K2ZrTaC6 in Fm-3m by HSE -> V/N 16.8 Å3/atom
CoIrNi4Zn2C2 in I4/mmm by SCAN -> DOS near EF (about ±0.2 eV) 0.576 states/eV per atom
Ru5RhCo10 in C222 by PET-OMat-S (machine-learned potential) -> heat of formation 0.15 eV atom⁻¹
Al2SeS in P21/m by HSE06+D3(BJ) (remark: doubtful: it includes the strain energy of another functional's geometry) -> heat of formation -0.90 eV atom⁻¹
ordered Mg4PdAg2Sn0.5Si0.5 in #12 by PET-MAD-S 1.6 (machine-learned potential) -> V/N 17.9 Å3/atom
Nd3FeSn in Pm-3m by PBEsol+SOC (remark: doubtful) -> DOS near EF (about ±0.2 eV) 3.770 states/eV per atom, maximum local spin moment 3.039 μB, maximum absolute local orbital moment 2.940 μB
Ta2NbSbO10 in #8 by GGA-PBEsol (remark: doubtful) -> hole effective mass mh* harmonically averaged over directions 2.067 m_e
VCr2AlB4 in #47 by HSE -> bulk modulus B 273 GPa
CoGe2F6 in #2, constrained to the CrGe2F6 lattice by PBEsol+DMFT -> calculated band gap 4.93 eV
ordered Cs0.5Na0.5Te0.5Se0.5 in #156 by PET-OMat-S (machine-learned potential) (remark: without LO-TO splitting) -> maximum zone-center phonon frequency (no LO-TO splitting) 226 1/cm
CuAuSn in #139, (001) plane strained biaxially by +2% by DFT-LDA -> DOS near EF (about ±0.2 eV) 0.296 states/eV per atom, half-trace of the in-plane stress tensor (compression negative) 2.089 GPa
Co5Al7 in #38, sheared by +1.5% between the [100] and [010] axes by GGA-PBEsol -> mean nearest-neighbour (NN) spacing 2.418 Å, minimum first-shell coordination distance d_min of Al 2.349 Å, longest Al–neighbour distance in the first coordination sphere 2.877 Å
ZrMo3S7Te in P3m1 by r2SCAN+D3(BJ) -> calculated band gap 0.00 eV
BaIrO2 in #63, +2% biaxial (010) strain at constant perpendicular cell length by r²SCAN (remark: doubtful) -> elastic strain energy 8.526 meV per atom
Nb4Mo3Ni2 in #164 by PET-OMat-S (machine-learned potential) -> bulk modulus B 190 GPa
CsMg2Cd2As3 in P-4m2 by r²SCAN -> V/N 27.5 Å3/atom
TiMn2Cd in #123 by MACE-MPA-0 (machine-learned potential) -> elastic constant C44 90.04 GPa, isotropic Poisson ratio (VRH) 0.310, isotropic aggregate VP 4.676 km/s, speed of sound (shear waves, polycrystal) 2.452 km/s, Debye temperature (elastic) 327.0 K
BaIn2O4 in P21/m, +1.6% biaxial strain in the (100) plane, other dimensions held by vdW-DF -> calculated smallest direct gap 2.220 eV; vs measured: unstrained BaIn2O4 (monoclinic, P21/c): band gap = 2.8 eV (powder, diffuse reflectance)
LaRu2In2B in #123 by r²SCAN -> a 4.310 Å, unit cell dimension c 6.060 Å, mass density 8.578 g/cm^3, mean nearest-neighbour (NN) spacing 2.480 Å
ordered Mg0.6Hg0.2Zn0.2Te in #160 by r²SCAN -> hole effective mass mh* harmonically averaged over directions 0.269 m_e
C38-type MnAlGe, (001) plane strained biaxially by -0.75% by GGA-PBEsol -> V/N 14.2 Å3/atom; vs measured: unstrained MnAlGe (P4/nmm): volume = 15.15 Å³/atom (diffraction)
ZnInGaSe3Te in #1, P1-type order, 67% pairs of dissimilar atoms by evGW@r2SCAN -> calculated band gap 2.22 eV
ZnIn2GeO6 in #146, -2.4% [0001] uniaxial strain by r²SCAN -> calculated smallest direct gap 2.267 eV
thortveitite-type Sc2Ge2O7, at a pressure of 6 GPa by r²SCAN -> energy at which optical absorption first reaches 10 per micrometre 5.674 eV, reflectivity R(λ = 589 nm) 9.824 %, refractive index at a wavelength of 589 nm 1.913, imaginary refractive index (589 nm) 0.000, refractive index at a wavelength of 193 nm 2.589, imaginary refractive index (193 nm) 0.593; vs measured: Sc2Ge2O7 (C2/m) at ambient pressure: refractive index = 1.847